GGA-PBE run on orthorhombic indium scandium nitride (In2ScN3) (Cmc2_1) finished: mean electron mass = 0.23 m_e
GGA-PBEsol run on NbRu2Al (Fm-3m), Ti substituting for Nb, 1 in 8 (remark: doubtful) finished: density of states within about 0.4 eV of the Fermi level = 0.186 states/eV per atom
GGA-PBEsol run on orthorhombic NiCu2 intermetallic (Immm), (010) face, film 3.6 angstroms in thickness finished: work function = 4.82 eV
r²SCAN run on Ti2Ni2SnSi (Pmn21) finished: density of states within about 0.4 eV of the Fermi level = 0.548 states/eV per atom
GGA-PBEsol run on triclinic mercury magnesium zinc selenide (Hg2MgZn3Se6) (P1) finished: energy of formation = -0.59 eV/atom
r2SCAN+D3(BJ) run on orthorhombic hafnium zirconium titanium oxide (Hf2ZrTiO8) (C222) finished: energy of formation = -3.64 eV/atom
GGA-PBE run on Nb4CoSi (P4/mcc), As substituting for Si, 1 in 4 finished: density of states within about 0.4 eV of the Fermi level = 0.874 states/eV per atom
r²SCAN run on trigonal lanthanum yttriate (P3m1), neutral yttrium vacancy (V_Y), 30 atoms per supercell finished: mean outward shift of the defect site's first shell of neighbours = 0.140 Å, largest shift of a host atom = 0.466 Å
PET-MAD-S 1.6 (machine-learned potential) run on β-silver(I) selenide, (001) face, film 7.7 angstroms in thickness finished: surface energy = 0.31 J/m2
GGA-PBEsol run on Co (Fm-3m) finished: spin polarisation near the Fermi level = -60.81 %, largest spin moment on one atom = 1.604 μB, Drude plasma energy (mean over directions) = 7.519 eV, resistivity times mean free path, ρλ (mean over directions) = 4.439 10⁻¹⁶ Ω m²; vs experiment: Co (P63/mmc): plasma energy = 3.97 eV (Drude fit by eye to infrared optical constants), product of resistivity and mean free path = 12.2 10⁻¹⁶ Ω m² (film, by Fuchs' model, Fuchs-Sondheimer fit of resistivity against thickness); Co (cubic close-packed (fcc), nanocrystalline, Fm-3m): ordered moment = 1.8 μB (film, 21.6 nm, for Co, 300 K, SQUID magnetometry)
PBEsol+D3(BJ) run on α-aluminum trifluoride, neutral fluorine vacancy (V_F), 32-atom simulation cell, Al-rich chemical potentials (remark: doubtful: it includes the strain energy of another functional's geometry) finished: defect formation energy = 2.27 eV
PBE+D3(BJ) run on monoclinic AgSbBr4 (P2/m) (remark: without LO-TO splitting) finished: top optical phonon = 185 cm-1